DFT results

formula & space group & system & theory & remark & result & expt. \\
\hline
brookite TiO2 & Pbca & +0.5% biaxial strain in the (001) plane & DFT (PBEsol) & - & hole eff. mass (directional harmonic avg.) 1.474 m_e & unstrained TiO2 (anatase, I41/amd): hole mass 0.8 m_e (298 K) \\
trigonal Hf$_2$Zr$_3$S$_7$Se$_3$ & P3m1 & - & LAK & - & hole eff. mass (directional harmonic avg.) 0.380 m_e & - \\
orthorhombic MgScGaO$_4$ & Imma & - & DFT-LDA & doubtful & hole eff. mass (directional harmonic avg.) 1.155 m_e & - \\
rhombohedral ZrSiC$_2$ & R3m & cell parameters taken from TiSiC$_2$ & DFT (r2SCAN) & - & hole eff. mass (directional harmonic avg.) 0.692 m_e & - \\
rhombohedral AlBN$_2$ & R3m & under biaxial strain of -2% in the (0001) plane & DFT (PBE) & doubtful & hole eff. mass (directional harmonic avg.) 0.746 m_e & - \\
rhombohedral LiSbO$_2$ & R$\bar{3}$m & - & DFT (PBE) & - & hole eff. mass (directional harmonic avg.) 1.119 m_e; C11 143.9 GPa; C12 69.81 GPa; C13 38.97 GPa; C33 109.0 GPa & - \\
LaScAl2O6 & I-42m & - & optB86b-vdW & - & hole eff. mass (directional harmonic avg.) 1.048 m_e & - \\
rhombohedral Cs$_2$LiInCl$_6$ & R$\bar{3}$m & ε$_{biax}$ = +1.6% in the (0001) plane, all other strains zero & DFT (r2SCAN) & - & hole eff. mass (directional harmonic avg.) 1.841 m_e; E$_{strain}$ 1.666 meV/atom; avg. in-plane stress (+ = tension) 0.681 GPa & - \\
tetragonal magnesium chromite & I4$_1$/amd & under biaxial strain of +3% in the (001) plane & DFT (r2SCAN) & - & hole eff. mass (directional harmonic avg.) 2.201 m_e; max. atomic spin moment m$_s$ 2.840 μB; E$_{strain}$ 12.61 meV/atom; avg. in-plane stress (+ = tension) 6.431 GPa & unstrained MgCr2O4 (I41/amd): ordered moment 1.63 μB (for Cr, neutron powder diffraction) \\
tetragonal Y$_2$InN$_3$ & I4/mmm & - & RPBE & - & hole eff. mass (directional harmonic avg.) 0.368 m_e & - \\
monoclinic lanthanum scandate & C2/m & - & DFT (PBEsol) & - & hole eff. mass (directional harmonic avg.) 1.608 m_e & - \\
tetragonal PbPdF$_4$ & I4/mcm & - & revPBE & doubtful & hole eff. mass (directional harmonic avg.) 5.186 m_e & - \\
rhombohedral zinc carbonate & R$\bar{3}$c & cell parameters taken from CdCO$_3$ & DFT (PBEsol) & doubtful & hole eff. mass (directional harmonic avg.) 2.293 m_e & - \\
β-magnesium dichloride & - & under biaxial strain of +0.5% in the (0001) plane & DFT-LDA & - & hole eff. mass (directional harmonic avg.) 1.022 m_e; E$_{strain}$ 0.171 meV/atom; avg. in-plane stress (+ = tension) 0.451 GPa & - \\
hexagonal strontium titanium oxide & P6$_3$/mmc & - & DFT (PBE) & - & hole eff. mass (directional harmonic avg.) 1.493 m_e & - \\
orthorhombic Y$_2$NBr$_3$ & Ibam & at 3 GPa & DFT (PBEsol) & - & hole eff. mass (directional harmonic avg.) 0.592 m_e & - \\
rhombohedral Ga$_4$AlN$_5$ & R$\bar{3}$m & - & DFT (PBEsol) & doubtful & hole eff. mass (directional harmonic avg.) 0.695 m_e & - \\
trigonal In$_2$AlP$_3$ & P3m1 & -0.8% axial strain in the [0001] direction & GLLB-SC & - & hole eff. mass (directional harmonic avg.) 0.257 m_e & - \\
rhombohedral sodium metaaluminate & R3m & at 4.5 GPa & DFT (PBE) & doubtful & hole eff. mass (directional harmonic avg.) 1.321 m_e & - \\
tetragonal SiGe$_5$N$_8$ & I$\bar{4}$ & ε$_{biax}$ = +1.5% in the (001) plane, all other strains zero & DFT (PBE) & doubtful & hole eff. mass (directional harmonic avg.) 1.511 m_e & - \\
orthorhombic SnSiO$_4$ & Pmmm & at 5 GPa & PBE+D3(BJ) & - & hole eff. mass (directional harmonic avg.) 1.716 m_e & - \\
W3MoSe6Te2 & P3m1 & +1.5% biaxial strain in the (0001) plane & PBE+D3(BJ) & - & hole eff. mass (directional harmonic avg.) 0.840 m_e; E$_{strain}$ 5.817 meV/atom; avg. in-plane stress (+ = tension) 2.983 GPa & - \\
Ba2TiSnO6 & Pmm2 & -1.6% uniaxial strain along [001] & DFT (r2SCAN) & doubtful & hole eff. mass (directional harmonic avg.) 1.145 m_e & - \\
tetragonal CdZnF$_4$ & I4$_1$/a & - & DFT (PBE) & doubtful & hole eff. mass (directional harmonic avg.) 3.175 m_e & - \\